Calculated properties

Compound; Space group; Case; expt.; Theory; Cell volume per atom [A^3/atom]
HfTi2O6; P21/c; no spin; -; DFT-r2SCAN; 11.5
orthorhombic Ca1 Cd3 O4; Cmmm; -; -; DFT-r2SCAN; 13.2
rhombohedral Br6 K3 Sm1; R3; -; -; r²SCAN+rVV10; 37.6
TiCr2; Fd-3m; -; TiCr2 (P63/mmc): volume 14.05 Å³/atom (diffraction); DFT-PBEsol; 13.0
In8Rh(PF6)7F6; P1; -; -; DFT-r2SCAN; 15.0
rhombohedral In1 Mg2 O6 Ta1; R3; -; -; r²SCAN+rVV10; 11.1
fingerite (Cu11V6O26); -; -; volume 11.49 Å³/atom (diffraction); r²SCAN+U+rVV10; 11.2
monoclinic Co2 In5 Zr4; P2/m; -; -; DFT-r2SCAN; 20.3
TiNbIr2; P4/mmm; -; -; DFT-r2SCAN; 15.4
monoclinic C1 Ta1 Ti3; C2/m; -; -; DFT-r2SCAN; 15.1
LaSn2; Cmmm; -; -; DFT-r2SCAN; 29.7
tetragonal Be16 C1 Ge8 P32 Si7; I-4; -; -; r²SCANh; 16.7
SrCo2Ga3; Cmcm; -; -; DFT-r2SCAN; 17.2
Ca2PdO3; Immm; -; -; DFT-r2SCAN; 13.1
triclinic Bi2 Br7 Rb1; P-1; -; -; r²SCAN+rVV10; 35.0
tephroite (Mn2SiO4); -; -; volume 11.62 Å³/atom (diffraction); r²SCANh; 11.5
RbFeBP2O8(OH); P21/c; -; -; r²SCAN+U; 12.5
tetragonal Cu4 P8 Si1; I41/a; -; -; DFT-PBEsol; 15.9
AsSe; Pbcn; -; AsSe (P21/c): volume 26.63 Å³/atom (diffraction); r²SCAN+D4; 24.8
hexagonal Sb1 Sn1 Ti4; P-6m2; -; -; DFT-r2SCAN; 18.2
HoCrO4Br; C2/m; -; -; r²SCAN+rVV10; 16.0
orthorhombic ordered Ta1.5Nb0.5Co; Imma; -; -; DFT-r2SCAN; 15.7
rhombohedral O6 Te1 Tl6; R-3; -; volume 19.02 Å³/atom (diffraction); DFT-r2SCAN; 19.5
Sr6N3Cl2F; P-3m1; -; -; DFT-HSE06; 21.6
orthorhombic Al1 Ge1 Mn1; Imm2; -; Al1 Ge1 Mn1 (P4/nmm): volume 15.15 Å³/atom (diffraction); DFT-r2SCAN; 14.2
half-Heusler LuPdBi; F-43m; -; -; r²SCAN+rVV10; 23.7
orthorhombic ordered In0.5Al0.5N; Pna21; -; -; r²SCAN+rVV10; 12.7
LiAlSi; F-43m; -; volume 17.38 Å³/atom (diffraction); DFT-HSE06; 17.2
monoclinic F8 Sb2 Zn1; C2/m; -; -; r²SCAN+rVV10; 14.1
orthorhombic B1 Nb1 Ru1; Pmma; -; -; r²SCAN+rVV10; 12.1
monoclinic Si1 Ti8; C2/m; -; -; DFT-r2SCAN; 16.7
hexagonal N1 Si3 Zr5; P63/mcm; -; -; DFT-r2SCAN; 16.9